Within MACE-MPA-0 (machine-learned potential), Hf₃GeO₈ [Amm2, no. 38] is found to have an average volume per atom of 11.1 Å³/atom.

Within SevenNet-0 (machine-learned potential), FeNiSi₂ [P2₁, no. 4] (+2% uniaxial deformation along [100]) is found to have an average volume per atom of 11.3 Å³/atom.

Within DFT-PBE, TiV₂NbO₈ [Pmmm, no. 47] (+0.8% uniaxial deformation along [100]) is found to have an average volume per atom of 10.8 Å³/atom.

Zr4CAs4 [I4/mmm] (-1.2% biaxial strain in the (001) plane) was studied in DFT-PBEsol, where its average volume per atom equals 25.6 Å³/atom.

Within PBE+D3, Au₂HgSiTe₄ [I4̄2m, no. 121] is found to have an average volume per atom of 30.8 Å³/atom.

beta-trisilicon tetranitride was studied in PET-OMat-S (machine-learned potential), where its average volume per atom equals 10.6 Å³/atom. In experiments on Si3N4 (P63/m), the volume is 10.39 Å³/atom (200 K, diffraction).

ordered Sc₀.₅In₀.₅N [P4/mmm, no. 123] (at 6 GPa) was studied in DFT (LDA), where its average volume per atom equals 11.2 Å³/atom.

Within DFT (r2SCAN), CuAu-I ordered InGaAs2 [P-4m2] (-1.5% biaxial strain in the (001) plane) is found to have an average volume per atom of 25.1 Å³/atom.

Within DFT-PBE, VHI [P6₃/mmc, no. 194] is found to have an average volume per atom of 23.8 Å³/atom.

magnesium germanium nitride (MgGeN₂) [P6̄m2, no. 187] was studied in MACE-MPA-0 (machine-learned potential), where its average volume per atom equals 11.6 Å³/atom.

Sc₅GaN₆ [P6̄m2, no. 187] was studied in DFT-PBEsol, where its average volume per atom equals 12.8 Å³/atom.

Ba2SnTiO6 [P4/mmm] (+0.5% uniaxial strain along [100]) was studied in DFT-PBEsol, where its average volume per atom equals 13.4 Å³/atom.

Within DFT (LDA), Al₂Pt [I4/mcm, no. 140] is found to have an average volume per atom of 15.8 Å³/atom. Measurements on Al2Pt (Fm-3m) find a volume of 17.20 Å³/atom (diffraction).

Re₃Ir [I4/mmm, no. 139] ((001) plane strained biaxially by -1%) was studied in MACE-MPA-0 (machine-learned potential), where its average volume per atom equals 14.6 Å³/atom.

Within DFT (r2SCAN), TaNbC2 [P-6m2] (at 5 GPa) is found to have an average volume per atom of 13.0 Å³/atom.

MnFeTi2O6 [R3] (at 4.5 GPa) was studied in DFT (r2SCAN), where its average volume per atom equals 10.2 Å³/atom.

Within r2SCAN+D3(BJ), Au₂AgSn [Amm2, no. 38] is found to have an average volume per atom of 18.6 Å³/atom.

LaYN₂ [P6̄m2, no. 187] (at 5 GPa) was studied in MACE-MPA-0 (machine-learned potential), where its average volume per atom equals 18.6 Å³/atom.

Within DFT (LDA), Mg6GaSn [P4/mmm] is found to have an average volume per atom of 21.0 Å³/atom.

ordered Ba₀.₅Sr₀.₅Fe₂Se₃ [Amm2, no. 38] (spin-paired calculation) was studied in DFT-PBEsol, where its average volume per atom equals 20.8 Å³/atom.

Within DFT-PBE, Ta₂NbMoC₄ [R3m, no. 160] is found to have an average volume per atom of 11.0 Å³/atom.

Mg2Cu3O5 [Imm2] was studied in DFT-PBEsol, where its average volume per atom equals 10.5 Å³/atom.

PdNiGeSi [Pmc2₁, no. 26] (+2.4% uniaxial deformation along [100]) was studied in DFT (LDA), where its average volume per atom equals 13.6 Å³/atom.

InAlPAs [R3m] (+1% biaxial strain in the (0001) plane) was studied in GFN1-xTB (tight binding), where its average volume per atom equals 23.9 Å³/atom.

Within DFT-PBEsol, kesterite Cu2ZnSnSe4 [I-4] (-1.5% uniaxial strain along [001]) is found to have an average volume per atom of 23.3 Å³/atom. Experiment gives unstrained Cu2ZnSnSe4 (I-42m) a volume of 22.93 Å³/atom (diffraction).

ordered Mg₀.₄Zn₀.₆S [R3m, no. 160] was studied in MACE-MPA-0 (machine-learned potential), where its average volume per atom equals 21.4 Å³/atom.

Ti₄CN₃ [C2/m, no. 12] ((010) plane strained biaxially by +1%) was studied in GFN1-xTB (tight binding), where its average volume per atom equals 9.5 Å³/atom.

Within DFT-PBE, Sc2GeSiO7 [Cm] (+1.6% biaxial strain in the (010) plane) is found to have an average volume per atom of 12.5 Å³/atom.

Within DFT (r2SCAN), Si2GeSn [P-4m2] (-3% uniaxial strain along [001]) is found to have an average volume per atom of 23.9 Å³/atom.

rhombohedral Bi2Se3 [R-3m] (at 1.5 GPa) was studied in GFN1-xTB (tight binding), where its average volume per atom equals 25.0 Å³/atom. Experimentally, Bi2Se3 (R-3m) at ambient pressure has a volume of 28.38 Å³/atom (diffraction).

Within MACE-MPA-0 (machine-learned potential), cubic perovskite caesium lead bromide (at 3 GPa) is found to have an average volume per atom of 38.6 Å³/atom. Measurements on CsPbBr3 (Pm-3m) at ambient pressure find a volume of 40.45 Å³/atom (diffraction).

Within DFT-PBEsol, ordered PtNiGe₀.₅Si₁.₅ [Pm, no. 6] ((001) plane strained biaxially by +0.8%) is found to have an average volume per atom of 13.8 Å³/atom.